Simulation summary

ScSn₃C₃N in #6, in the unit cell of GaSn₃C₃N by B1WC → calculated band gap 2.50 eV
ZrO in #129 by HSE06 → calculated band gap 0.00 eV
Au₃NbSeTe₃ in #160 by optB88-vdW → calculated band gap 0.77 eV
CdHg₃Te₄ in #25 by HSE06 → calculated band gap 0.25 eV
Ca₃Tl₃Se₂SCl₃ in #8 by HSE06 → calculated band gap 3.22 eV
AuCd₂AlS₄ in #121 by HSE06 → calculated band gap 1.84 eV
orthorhombic tridymite (SiO2) in C2221, -2% uniaxial strain along [001] by HSE06 → calculated band gap 7.46 eV [measured: unstrained SiO2 (amorphous, fused silica): band gap 9.0 eV (298 K)]
antiperovskite Ca3NBi in Pm-3m, at 1 GPa by WC → calculated band gap 0.30 eV
HgCd₃O₄ in #47, uniaxially strained by -1.5% along [010] by r2SCAN → calculated band gap 0.00 eV
Mg₂HfTiO₆ in #146 by HSE06 → calculated band gap 5.38 eV
Ca₄MgTe₅ in #71 by HISS → calculated band gap 2.72 eV
TiAl in Pm-3m, on the lattice of FeAl by rSCAN → calculated band gap 0.00 eV [measured: unstrained TiAl (P4/mmm): band gap 0 eV (metallic, no gap)]
ScSbSeTe₂ in #12 by rVV10 → calculated band gap 0.69 eV
CaPb₃Te₂Br₄ in #6 by HSE06 → calculated band gap 2.69 eV
SrAsPN₄ in #9, in the unit cell of CaAsPN₄ by LDA → calculated band gap 3.21 eV
Au₃Cu₅ in #65 by WC → calculated band gap 0.00 eV